Computed values

Au2S (Pn-3m), at 1 GPa by DFT (PBEsol) (remark: without LO-TO splitting) -> highest optical phonon frequency at Γ 417 cm-1
alpha-Ti (P6_3/mmc), at a pressure of 15 GPa by GFN1-xTB (tight binding) (remark: without LO-TO splitting) -> highest optical phonon frequency at Γ 337 cm-1
Na3As-type Li3P, biaxially strained by +2% in the (0001) plane, cell otherwise fixed by PET-OMat-S (machine-learned potential) (remark: without LO-TO splitting) -> highest optical phonon frequency at Γ 476 cm-1
inverse perovskite LiBaF3, at a pressure of 8 GPa by DFT (PBEsol) (remark: without LO-TO splitting) -> highest optical phonon frequency at Γ 472 cm-1
Ti2TaRu3 (P4/mmm) by r2SCAN meta-GGA (remark: without LO-TO splitting) -> highest optical phonon frequency at Γ 313 cm-1
L12 AgPt3 by DFT (PBEsol) (remark: without LO-TO splitting) -> highest optical phonon frequency at Γ 205 cm-1
high-pressure rhombohedral KO3Cl by DFT (PBEsol) (remark: without LO-TO splitting) -> highest optical phonon frequency at Γ 924 cm-1; vs measured: KO3Cl (P21/m): highest zone-centre phonon 982 cm⁻¹ (Raman)
CaHgZnTe3 (P3m1) by DFT (PBEsol) (remark: without LO-TO splitting) -> highest optical phonon frequency at Γ 218 cm-1
ScAlN2 (R3m) by PET-OMAD-S (machine-learned potential) (remark: without LO-TO splitting) -> highest optical phonon frequency at Γ 689 cm-1
Ta3W3Al2 (R32) by DFT (PBEsol) (remark: without LO-TO splitting) -> highest optical phonon frequency at Γ 323 cm-1
δ′-NbN (P6_3/mmc), biaxially strained by +2% in the (0001) plane, cell otherwise fixed by SevenNet-0 (machine-learned potential) (remark: without LO-TO splitting) -> highest optical phonon frequency at Γ 445 cm-1
wurtzite LiI, sheared by +4.5% between the [11-20] and [0001] axes by DFT (PBEsol) (remark: without LO-TO splitting) -> highest optical phonon frequency at Γ 309 cm-1; vs measured: LiI (Fm-3m): highest zone-centre phonon 144 cm⁻¹ (film, far-infrared transmission)
SnSiO4 (I41/amd) by PET-OMAD-S (machine-learned potential) (remark: without LO-TO splitting) -> highest optical phonon frequency at Γ 977 cm-1
AlB2-type TaB2 (P6/mmm), under biaxial strain of -3% in the (11-20) plane by r2SCAN meta-GGA (remark: without LO-TO splitting) -> highest optical phonon frequency at Γ 906 cm-1
BaAgTeF (P4/nmm) by PET-OMAD-S (machine-learned potential) (remark: without LO-TO splitting) -> highest optical phonon frequency at Γ 226 cm-1
Ca3BN3 (P4/mmm), under biaxial strain of -3.6% in the (001) plane by DFT (PBEsol) (remark: without LO-TO splitting) -> highest optical phonon frequency at Γ 1724 cm-1
Rb2PtC2 (P-3m1), under biaxial strain of +1.5% in the (0001) plane by DFT (PBEsol) (remark: without LO-TO splitting) -> highest optical phonon frequency at Γ 1785 cm-1; vs measured: unstrained Rb2PtC2 (P-3m1): highest zone-centre phonon 1833 cm⁻¹ (powder, Raman)
tetragonal SrC2 (I4/mmm) by DFT (PBEsol) (remark: without LO-TO splitting) -> highest optical phonon frequency at Γ 1861 cm-1; vs measured: highest zone-centre phonon 1850 cm⁻¹ (powder)
zincblende SiC by DFT (PBEsol) (remark: without LO-TO splitting) -> highest optical phonon frequency at Γ 789 cm-1; vs measured: highest zone-centre phonon 797.5 cm⁻¹ (3C (zinc blende), 292 K, FTIR reflectance)
CuS2 (Pa-3) by PET-OMAD-S (machine-learned potential) (remark: without LO-TO splitting) -> highest optical phonon frequency at Γ 511 cm-1; vs measured: highest zone-centre phonon 512 cm⁻¹ (powder, Raman scattering in a diamond anvil cell)
dolomite CaMgC2O6, at a pressure of 12 GPa by DFT (PBEsol) (remark: without LO-TO splitting) -> highest optical phonon frequency at Γ 1502 cm-1; vs measured: CaMgC2O6 (R-3) at ambient pressure: highest zone-centre phonon 1441 cm⁻¹ (295 K, Raman)
TaTiC (P3m1) by r2SCAN meta-GGA (remark: without LO-TO splitting) -> highest optical phonon frequency at Γ 628 cm-1
wurtzite CdSe (P6_3mc), under biaxial strain of -2% in the (0001) plane by DFT (PBEsol) (remark: without LO-TO splitting) -> highest optical phonon frequency at Γ 188 cm-1
diamond (C), under biaxial strain of +1.6% in the (001) plane by DFT (PBEsol) (remark: without LO-TO splitting) -> highest optical phonon frequency at Γ 1284 cm-1; vs measured: unstrained C (diamond, Fd-3m): highest zone-centre phonon 1332 cm⁻¹ (single crystal, T2g, Raman)